Within r2SCAN, NdCrS3 (No. 62) is found to have a bulk modulus of 94 GPa.
Within r2SCAN+U, Mn2InUO6 (No. 146) is found to have a bulk modulus of 155 GPa.
Within r2SCAN+U, Fe2NF3 (No. 14) is found to have a bulk modulus of 64 GPa.
FePdAs (No. 129) was studied in PBEsol, where its bulk modulus equals 185 GPa.
ZrIn (No. 123) was studied in r2SCAN, where its bulk modulus equals 101 GPa.
Within r2SCAN, trivanadium tetrasulfide (No. 58) is found to have a bulk modulus of 76 GPa.
Within r2SCAN, Co6IrPd (No. 225) is found to have a bulk modulus of 210 GPa.
Rb2HgP (No. 166) was studied in r2SCAN, where its bulk modulus equals 17 GPa.
Cs3FeI3Br2F (No. 1) was studied in r2SCAN+U, where its bulk modulus equals 6 GPa.
MgBe4CN2 (No. 166) was studied in r2SCAN, where its bulk modulus equals 198 GPa.
Within r2SCAN, spinel Co3Se4 (Fd-3m) is found to have a bulk modulus of 90 GPa.
Within r2SCAN, KAl2TaO6 (C2/m) is found to have a bulk modulus of 191 GPa.
Within r2SCAN, NaMnC (P4/nmm) is found to have a bulk modulus of 75 GPa.
Within r2SCAN, NiPd11Tl4H3 (No. 99) is found to have a bulk modulus of 150 GPa.
Within r2SCAN, NaBaAlWO6 (No. 1) is found to have a bulk modulus of 67 GPa.
Within r2SCAN, ZrNbO4 (No. 12) is found to have a bulk modulus of 179 GPa.
Within r2SCAN, BaWO3 (No. 221) is found to have a bulk modulus of 196 GPa.
Within r2SCAN+rVV10, GdIBr (No. 160) is found to have a bulk modulus of 24 GPa.
Ca4PdO6 (No. 167) was studied in r2SCAN, where its bulk modulus equals 120 GPa.
wurtzite beryllium telluride was studied in r2SCAN, where its bulk modulus equals 59 GPa. In the lab, BeTe (zinc blende (B3), F-43m) shows a bulk modulus of 66.8 GPa (powder, 300 K).
MnPd2Zn3 (Pmmm) was studied in r2SCAN, where its bulk modulus equals 124 GPa.
Within r2SCAN+U, MnVSiO4 (No. 62) is found to have a bulk modulus of 136 GPa.
Within r2SCAN, AlTiN2 (R-3m) is found to have a bulk modulus of 281 GPa.
Within PBEsol, Be2B6O11 (No. 2) is found to have a bulk modulus of 250 GPa.